Formula	Symmetry	System	Theory	Result	experiment
ZrSe3 (zirconium triselenide)	P21/m, monoclinic	-1.5% biaxial strain in the (001) plane	r²SCAN+rVV10	calculated band gap 0.36 eV	ZrSe3 (P21/m): optical gap = 1.1 eV (for indirect transitions, at room temperature, from a Tauc plot of absorption, on a single crystal)
PdNaRbC2	P3m1, trigonal	-	PBEsol	volume 22.7 Å³/atom	-
Mg2Sr3BaAsP3	Cm, monoclinic	-	mBEEF	volume 28.5 Å³/atom	-
Tl2MoNaF6	Fm-3m, cubic	+2% biaxial strain in the (111) plane	PBEsol+SOC	largest spin moment on one atom 2.493 μB; largest orbital moment on one atom, in size 0.075 μB	-